{"formula": "RuV3", "sg": "Cmcm, no. 63", "case": "(001) surface plane, 4.2 Å thick film", "xc": "PBEsol", "average DOS within approximately ±0.2 eV of the Fermi level [states/eV per atom]": 1.456}
{"formula": "Al3CuNi", "case": "(11-20) surface slab, thickness: approx. 8 Å", "xc": "HSE06", "average DOS within approximately ±0.2 eV of the Fermi level [states/eV per atom]": 0.352}
{"formula": "Cu8Pd", "sg": "I4/mmm, no. 139", "case": "(100) surface plane, 7.6 Å thick film", "xc": "PBEsol", "average DOS within approximately ±0.2 eV of the Fermi level [states/eV per atom]": 0.365}
{"formula": "rock-salt CeSb", "xc": "PBEsol", "average DOS within approximately ±0.2 eV of the Fermi level [states/eV per atom]": 4.703, "mean magnitude of the group velocity on the Fermi surface [10⁵ m/s]": 0.543, "spin polarization around the Fermi energy [%]": 88.02, "maximum site-projected spin moment [Bohr magnetons]": 0.710, "observed": "ordered moment 2.06 μB (for Ce)"}